Experiment gives H2SO4 (C2/c) a volume of 11.15 Å³/atom (diffraction).
Task: estimate the r²SCAN+D3(BJ) result for monoclinic sulfuric acid (space group C2/c, no. 15) (remark: doubtful).
Answer: atomic volume 10.5 Å³ per atom

Q: What does r²SCAN+rVV10 give for tetragonal MgNb2Ir3 (space group P4/mmm, no. 123)?
A: The atomic volume is 15.5 Å³ per atom.

Task: estimate the PET-OMat-S (machine-learned potential) result for tetragonal MgCaGe2P4 (space group I-4, no. 82) (remark: doubtful: the cell is unstable against strain in DFT).
Answer: polycrystalline shear modulus in the Voigt-Reuss-Hill approximation 19.37 GPa, Young's modulus E in the Hill approximation 51.14 GPa, second-order elastic constant C11 114.3 GPa, second-order elastic constant C12 49.22 GPa, second-order elastic constant C13 42.54 GPa and second-order elastic constant C33 36.52 GPa

Task: estimate the rSCAN result for hexagonal diamond tin.
Answer: density of electronic states g(E) within roughly 0.2 eV on either side of the Fermi level 0.028 states/eV per atom